DFT results

crystal; space group; functional; remark; result; experimental value
HoErCBr₂; P3m1; r²SCAN+rVV10; -; "conduction-band effective mass parallel to the ab plane 0.35 m_0; conduction-band effective mass along c 2.4 m_0"; -
Ba₂ScAlS₅; Cmc2₁; HSE; -; "calculated direct band gap 3.03 eV; calculated band-gap energy (incl. SOC) 2.87 eV"; -
KCdInCl₄; P2₁/m; r²SCAN+rVV10; -; "convex hull distance ΔE_hull 95 meV per atom; cohesive energy Ec 2.94 eV per atom; volumetric mass density 3.27 g/cm3"; -
Bi₃O₄F; C2/c; r²SCAN shifted to the HSE06 gap; -; "threshold energy for direct absorption of 1 per micrometer 3.63 eV; calculated absorption threshold measured from the band-gap energy 0.06 eV; threshold energy for direct absorption of 10 per micrometer 4.34 eV; direct absorption coefficient at 589 nm 0.00 per μm; theoretical maximum power conversion efficiency of a 0.5 μm thick solar cell from direct absorption 0.8 %"; -
RbGa3Cl8; C2/m; r²SCAN+rVV10; -; "⟨q_Bader⟩(Rb) 0.89 e; ⟨q_Bader⟩(Ga) 1.37 e; ⟨q_Bader⟩(Cl) -0.63 e"; -
Sr₃IrCu; Pmmn; r²SCAN; -; "reflectance at a wavelength of 450 nm 43 %; reflectance at a wavelength of 550 nm 45 %; reflectance at a wavelength of 633 nm 45 %; reflectance at a wavelength of 650 nm 45 %"; -
6R-TaSe₂; -; r²SCAN+rVV10; metallic, and in good metals electrons carry most of the heat; "bulk/shear modulus ratio 1.48; P-wave velocity VP 3.20 km s⁻¹; transverse wave speed cT 1.91 km s⁻¹; mean acoustic wave velocity 2.11 km s⁻¹; Debye temperature θD 224 K; minimum lattice thermal conductivity 0.50 W/m·K"; TaSe2 (1T, commensurate CDW (star-of-David), triclinic AC stacking, P-1): Debye temperature = 206 K (single crystal, calorimetric, specific heat)
C₂₄H₂₄MnN₆O₄; P1̄; r²SCAN+rVV10; -; "electron effective mass me* (2° off the b-axis) 1.8 m_0; effective mass of conduction electrons along a direction inclined 6° to the reciprocal lattice vector a* 15 m_0"; -
Sr₂SnAs₂; P4/mbm; r²SCAN+rVV10; -; "tin 5s occupation number per atom 1.8; barycentre of the filled part of the Sn 5s band referenced to the Fermi energy -7.00 eV; tin 5p occupation number per atom 2.9; barycentre of the filled part of the Sn 5p band referenced to the Fermi energy -2.53 eV; arsenic 4s occupation number per atom 1.8; barycentre of the filled part of the As 4s band referenced to the Fermi energy -11.10 eV"; -
Hf₂FeCoIr₂Al₂; P4̄m2; r²SCAN; -; "unscreened plasma frequency 2.46 eV; Fermi-surface rms average of vF 5.05 ×10⁵ m/s; ρ0 × λ 42.2 ×10⁻¹⁶ Ω m²; lowest plasma frequency ωp 2.46 eV; highest plasma frequency ωp in any direction 2.47 eV; ρλ product along the best axis 42.1 ×10⁻¹⁶ Ω m²"; -
ScCuAg; P4/nmm; r²SCAN; -; "unscreened free-electron (Drude) plasma energy 4.09 eV; lowest principal unscreened plasma frequency 3.45 eV; position of the lowest plasmon resonance 11.18 eV; absorptance averaged over the solar spectrum in the opaque limit 48 %; luminous transmittance T_lum for a 10 nm thin film 25 %; spectral extent of optical hyperbolicity 0.00 eV"; -
Co₃Ru; P6̄m2; r²SCAN; -; DOS(EF) 0.63 per eV per atom; -
Zr₃VFe₄; P4/mmm; r²SCAN; -; "resistivity × MFP, worst axis 14.4 ×10⁻¹⁶ Ω m²; current spin polarization 39 %"; -
Dy₂CuGe₄O₁₂; P1̄; r²SCAN; -; "conduction-band density-of-states effective mass 6.9 m_0; effective density of states for electrons at room temperature 4.5e+20 cm⁻³; ΔE to next CB (same spin) 1.48 eV; separation between Ec↑ and Ec↓ 1.41 eV; effective mass of a hole (m*h) 3.7 m_0; m*_DOS,h 4.0 m_0"; -
ScMn₄Al₈; I4/mmm; r²SCAN; -; "unscreened plasma frequency 2.66 eV; Fermi-surface rms average of vF 3.77 ×10⁵ m/s; ρ0 × λ 27.6 ×10⁻¹⁶ Ω m²; lowest plasma frequency ωp 2.29 eV; highest plasma frequency ωp in any direction 3.27 eV; ρλ product along the best axis 17.9 ×10⁻¹⁶ Ω m²"; -
Tl₂MnNpTe₄; P2/m; r²SCAN+rVV10; -; cell volume per atom 32.4 Å^3/atom; -